Simulation summary

crystal & symmetry & system & functional & remark & result & lab value \\
\hline
Sr$_2$BiVO$_6$ & Cmc2$_1$ & - & DFT-r2SCAN & - & net moment 0.00 μB per atom & - \\
AgTe & Pmmn & - & r²SCAN+D4 & - & volume 25.9 Å³ per atom & AgTe (Pnma): volume = 25.74 Å³/atom (diffraction) \\
MgHg$_2$CdS$_4$ & I$\bar{4}$2m & - & r²SCAN+rVV10 & - & bulk modulus 62 GPa & - \\
Co$_2$AlSi$_3$(110) & Pn$\bar{3}$m & no spin & DFT-r2SCAN & - & surface energy 1.88 J/m² & - \\
CsTi$_2$As$_2$O & Amm2 & - & DFT-r2SCAN & - & density 4.59 g/cm³; energy above competing phases 55 meV/atom; cohesive energy 4.61 eV/atom; states at Fermi level 0.35 per eV per atom & - \\
LiTeOF$_5$ (lithium pentafluorooxotellurate(VI)) & P1 & - & r²SCAN+rVV10 & - & shear modulus 20 GPa; Young's modulus 47 GPa & - \\
CaCuSF & P4/nmm & - & DFT-r2SCAN & - & bulk modulus 83 GPa & - \\
Sc$_{10}$Pt$_4$Cu$_3$Ag$_3$Sn$_6$Sb$_4$ & P2 & - & DFT-r2SCAN & - & shear modulus 52 GPa; Young's modulus 134 GPa & - \\
YZnAsS & P3m1 & - & HSE06+D3 & - & volume 21.9 Å³ per atom & - \\
Sr$_3$Ni$_2$In$_3$ & C2/m & - & DFT-r2SCAN & - & shear modulus 20 GPa; Young's modulus 52 GPa & - \\
Zn$_2$InNbN$_4$(100) & I$\bar{4}$2m & - & r²SCAN+rVV10 & - & surface energy 2.01 J/m² & - \\
Ba$_4$Ge$_3$O$_{10}$ & C2/c & - & DFT-r2SCAN & - & mean surface energy of the equilibrium shape 0.61 J/m²; share of the equilibrium shape on its main form of face 40 %; flatness of the equilibrium shape 1.27; elongation of the equilibrium shape 1.08; sphericity of the equilibrium shape 0.85; formation energy of a 5 nm particle -2.460 eV per atom & - \\
YBi7O12 & P1 & - & DFT-r2SCAN & - & binding energy of a hydrogen-like donor 6.2 meV; orbital radius of a hydrogen-like donor 30.6 Å; static permittivity that screens a point charge 38.2 & - \\
Ge$_2$SeS$_2$ & P2$_1$/c & - & DFT-r2SCAN & - & energy of formation -0.30 eV per atom & - \\
LiPbCu15Zn7Sn8S32 & P1 & - & r²SCANh & - & net moment 0.00 μB per atom & - \\
KLaTe2 & R-3m & - & the study of doping limits (r²SCAN+rVV10, against HSE06's band edges) & - & p-type doping limit above the valence-band top 0.28 eV; n-type doping limit below the conduction-band bottom -0.45 eV; higher doping limit 0.28 eV & - \\
Tl$_3$CaHgTa$_3$O$_{14}$ & C2/c & - & r²SCAN+rVV10 & - & volume 13.1 Å³ per atom & - \\
Sr$_4$Cd$_2$As$_2$Se$_3$ & P6$_3$/mmc & - & r²SCAN+rVV10 & - & shear modulus 31 GPa; Young's modulus 77 GPa & - \\
Sr$_5$Rh$_{16}$O$_{32}$ & P1 & - & DFT-r2SCAN & the magnetic order is undecided & largest atomic moment 0.18 μB; magnetisation 0.00 T; size of the spin polarisation at Fermi level 1 %; lead of parallel spins over the best other order -2 meV per magnetic atom & - \\
CoGe$_2$ (cobalt digermanide) & I4/mcm & (101)-oriented surface & DFT-r2SCAN & - & surface energy 0.94 J/m² & - \\
Na$_2$Ba$_3$Sr$_3$Ca$_2$B$_6$N$_{12}$ & P$\bar{1}$ & - & PBEsol ΔSCF, scaled to measurement & - & estimated energy of Ce³⁺'s lowest 4f-5d absorption 2.63 eV & - \\
HfGaGe(131) & Cmcm & - & DFT-r2SCAN & - & adsorption energy of whole H2 in r2SCAN -0.40 eV & - \\
NiIr$_3$O$_6$ & P2/m & - & DFT-r2SCAN & - & shear modulus 88 GPa; Young's modulus 236 GPa & - \\
CdGa$_2$SnN$_4$(110) & I$\bar{4}$ & - & DFT-r2SCAN & may be polar & surface energy 1.81 J/m² & - \\